1. HZO (HfZrO4) (space group P2_1, #4), Na_{Zr} center, an ordered alloy: HSE06 (remark: this charge state isn't settled) distance from the Na atom to its nearest neighbour, O (charge -3) 2.18 Å, displacement of the Na atom from the lattice site (charge -3) 0.06 Å
2. A15 trimolybdenum silicide: RPBE//rev-vdW-DF2 formation energy -0.31 eV per atom [experiment: formation enthalpy -116.4 kJ/mol (298 K, Knudsen effusion)]
3. HfCp(NMe2)3 adsorbed on Si(100)-(2×1), with one Cl on each dimer atom, coverage 0.85 per nm², intact: r²SCAN+rVV10 (remark: the gap nearly closes, so it's sensitive to the cell and method) shortest nonbonded distance from adsorbate H to surface Cl 2.78 Å, largest change in Hf-C bond length on adsorption -0.028 Å, largest change in Hf-N bond length on adsorption 0.011 Å
4. a-InGaZnO4 cooled at a rate of 3 × 10¹² K/s, Ga atom (bonded to 4 O; to 5 O without the defect; 2.98 Å from the defect) at an O vacancy holding one H (charge -1; as H on metal; the missing O was bonded to 1 Ga and 2 Zn; nearest metals Ga at 1.8 Å, Zn at 2.0 Å, Zn at 2.7 Å, Ga at 3.0 Å and Ga at 3.3 Å): r2SCAN (remark: such values missed their lab check; a learned potential made the glass; metals trap two of the electrons, and in HSE06 such forms are almost never as stable as charge +1; includes a lasting rearrangement of the glass; the sign means little, as η is near 1) quadrupole coupling C_Q of ⁷¹Ga -17.9 MHz, field-gradient asymmetry η 0.91
5. GaAs (space group F-43m), interstitial Cu at the extrinsic stacking fault on (111), charge +1: HSE06 on r²SCAN geometries (VASP) (remark: not checked against measurements; uncertain by about 0.005 eV from the potential step across the fault) segregation energy (on the lowest site in or beside the fault, negative if bound, from the side of the polar fault on which the guest's energy is lower) 0.035 eV
6. a-In-Ga-O (cation ratio In:Ga = 1:1), O atom (bonded to 1 In and 2 Ga; 3.78 Å from the defect) at interstitial H (charge +1; as a hydroxyl; nearest metals Ga at 2.4 Å, In at 2.6 Å, Ga at 2.9 Å, In at 3.0 Å and In at 3.2 Å): LAK on r²SCAN geometries (remark: such values missed their lab check; a learned potential made the glass) quadrupole coupling C_Q of ¹⁷O 4.80 MHz
7. wurtzite AlN with B on 16.7% of the cation sites, (0001) film at +2% biaxial strain, one quasi-random Al40B8N48 cell, uniform polarization reversal through the layered hexagonal structure: LDA (remark: the same calculation in r2SCAN+rVV10 missed its lab check; real films switch at far lower fields) intrinsic coercive field from the path's steepest slope (forward) 31.1 MV/cm, intrinsic coercive field from the path's steepest slope (backward) 31.0 MV/cm
8. substitutional nitrogen impurity (N_O) in amorphous In-Ga-Zn-O of composition In:Ga:Zn = 5:1:6, at an O site originally bonded to Zn at 1.91 Å, Zn at 1.93 Å, Zn at 1.94 Å, Zn at 1.98 Å, Fermi level at the conduction band minimum, against ½N2 and ½O2: HSE06 (relaxed in HSE06) (remark: a learned potential made the glass; not checked against measurements, and a related check on crystals missed; one site in one model) formation energy (charge +1) 6.19 eV, formation energy (charge 0) 5.01 eV, formation energy (charge -1) 4.18 eV
9. ZrSi2 (space group Cmcm), off-center N on Si's site, the 4c Si site whose nearest neighbor is Si at 2.60 Å: r²SCAN + defect scattering theory (remark: not checked against measurements) residual resistivity in the dilute limit (averaged over directions) 56.7 μΩ cm per at.%, residual resistivity in the dilute limit (along a) 28.9 μΩ cm per at.%, residual resistivity in the dilute limit (along b) 125 μΩ cm per at.%, residual resistivity in the dilute limit (along c) 16.7 μΩ cm per at.%
10. YAl3N4 (space group Cm, #8), W_{Al} center, an ordered alloy, on the 2a site with 4 N neighbours at a mean 1.96 Å: HSE06 (remark: not converged with the cell's size; spin-orbit coupling matters here, and is left out; less sure for a partly filled d or f shell; the host's gap may be too narrow) transition level above valence band (0/-1) 3.13 eV, transition level below conduction band (0/-1) 0.61 eV
11. loss of I from Al(N(CH3)2)3I* to form Al(N(CH3)2)3* + I* on the Al-terminated (110) facet of γ-phase TiAl: r²SCAN+rVV10//rev-vdW-DF2 (remark: the same calculation in rev-vdW-DF2 missed its lab check; the slab's lower magnetic state isn't used) activation barrier from the adsorbed reactant 0.89 eV
12. bond scission of adsorbed CH3NHC that gives CH3NC* and H* on copper (111): RPBE//rev-vdW-DF2 activation barrier from the adsorbed reactant 1.60 eV
13. gas-phase ion-pair formation e⁻ + Ir(Me-amd)(CO)2 → Ir(CO)2⁻ + Me-amd⁺ (rearranged) + e⁻, Me-amd: N,N'-dimethylacetamidinato: r²SCAN-D4//ωB97X-D3(BJ) (remark: not checked against measurements) thermochemical threshold energy at 0 K 10.35 eV
14. α-quartz silica (space group P3_221, #154), C_{O}–C_{O} center, charge 0: r2SCAN Bader charge of Si (one atom 5.9 Å from the defect's centre) 3.23 e
15. interstitial O in amorphous In-Ga oxide (In:Ga = 2:1), at a site where it rests at charge 0 as a peroxide ion, with O bonded to Ga at 2.07 Å, In at 2.31 Å, In at 2.55 Å, and O bonded to In at 2.14 Å, In at 2.19 Å: HSE06 (relaxed in HSE06) (remark: a learned potential made the glass; not checked against measurements, and a related check on crystals missed; one site in one model) effective correlation energy U -1.19 eV
16. gaseous RhCl2⁻, anion of: rhodium dichloride: ωB97M-V//ωB97X-D3(BJ) ground-state spin multiplicity 3